DFT results

Q: What does DFT (PBE) give for Tl2Cu2SnS4 in Ibam?
A: The average volume per atom is 24 A^3/atom.
In experiments on Tl2Cu2SnS4 (Ibam), the volume is 22.58 Å³/atom (175 K, diffraction).

Q: What does r2SCAN meta-GGA give for Ba2LuTaO6 in I4/mmm?
A: The average volume per atom is 15 A^3/atom.

Task: estimate the r2SCAN meta-GGA result for Ca3Pt3CuAs4 in Pmmm.
Answer: average volume per atom 20 A^3/atom

Task: estimate the DFT (PBE) result for Mo5Ni4As4 in I4/m (NSP calculation).
Answer: average volume per atom 14 A^3/atom

Task: estimate the DFT (PBE) result for Sm3Cu3Sb4 in I-43d.
Answer: average volume per atom 23 A^3/atom

Task: estimate the r2SCAN+U+rVV10 result for CoCr2O4 spinel.
Answer: average volume per atom 10 A^3/atom
As measured, it has a volume of 10.34 Å³/atom (diffraction).

Task: estimate the r2SCAN meta-GGA result for La3SiTe6 in P2/m.
Answer: average volume per atom 40 A^3/atom

Task: estimate the r2SCAN+U result for Li3Cr5MoF18 in P321.
Answer: average volume per atom 12 A^3/atom

Task: estimate the HSEsol result for RbPSe3 in P3121.
Answer: average volume per atom 30 A^3/atom
Experimentally, it has a volume of 29.22 Å³/atom (100 K, diffraction).

Q: What does PBE+D3 give for P2O2F4 in Cm?
A: The average volume per atom is 17 A^3/atom.

Task: estimate the r2SCAN+U result for LiMn4O5 in P2.
Answer: average volume per atom 12 A^3/atom

Task: estimate the r2SCAN meta-GGA result for Tl2Be3S4 in Ibam.
Answer: average volume per atom 19 A^3/atom

Task: estimate the r2SCAN meta-GGA result for KMn4Sb3 in P4/mmm.
Answer: average volume per atom 27 A^3/atom

Q: What does r2SCAN meta-GGA give for Li4CaAs2 in R-3m?
A: The average volume per atom is 18 A^3/atom.

Q: What does DFT (PBE) give for BiCd2O2(AsO4) in Cmc21?
A: The average volume per atom is 15 A^3/atom.

Q: What does r2SCANh give for KLaAlF7 in P21?
A: The average volume per atom is 14 A^3/atom.

Task: estimate the r2SCAN meta-GGA result for K5Ag3F12 in R-3.
Answer: average volume per atom 17 A^3/atom

Task: estimate the r2SCAN meta-GGA result for LaBiIrO6 in P3.
Answer: average volume per atom 13 A^3/atom

Q: What does r2SCAN+U give for VO in C2/m?
A: The average volume per atom is 11 A^3/atom.
Experimentally, VO (Fm-3m) has a volume of 8.74 Å³/atom (diffraction).

Q: What does r2SCAN meta-GGA give for Li4CuAl3O8 in R-3m?
A: The average volume per atom is 8 A^3/atom.

Q: What does r2SCAN meta-GGA give for Cu5Au2O8 in Immm?
A: The average volume per atom is 13 A^3/atom.

Q: What does r2SCAN+D4 give for alpha-GeTe?
A: The average volume per atom is 28 A^3/atom.
Experiment gives GeTe (Fm-3m) a volume of 27.16 Å³/atom (diffraction).

Q: What does r2SCAN meta-GGA give for Ba2CeO4 in Pbam?
A: The average volume per atom is 19 A^3/atom.

Q: What does HSEsol give for SrAg2Br4 in C2/m?
A: The average volume per atom is 31 A^3/atom.

Task: estimate the r2SCAN meta-GGA result for Ir2As in Fm-3m (NSP calculation).
Answer: average volume per atom 16 A^3/atom

Task: estimate the r2SCAN meta-GGA result for perovskite BiInO3 in Pna21.
Answer: average volume per atom 14 A^3/atom
Measurements on it find a volume of 13.99 Å³/atom (diffraction).

Q: What does DFT (PBE) give for LaHfTaO6 in Cm?
A: The average volume per atom is 15 A^3/atom.

Task: estimate the DFT (PBE) result for PbTaO3 in Fd-3m.
Answer: average volume per atom 15 A^3/atom

Q: What does r2SCAN+rVV10 give for ordered HgBr0.5Cl0.5 in I4mm?
A: The average volume per atom is 28 A^3/atom.

Q: What does r2SCAN meta-GGA give for Cs2UPoO6 in Fm-3m?
A: The average volume per atom is 17 A^3/atom.

Q: What does r2SCAN+U give for Pb2TiReO6 in Imma?
A: The average volume per atom is 14 A^3/atom.

Q: What does r2SCAN+rVV10 give for NbSe2Br2 in C2/m?
A: The average volume per atom is 26 A^3/atom.
In the lab, it shows a volume of 25.58 Å³/atom (293 K, diffraction).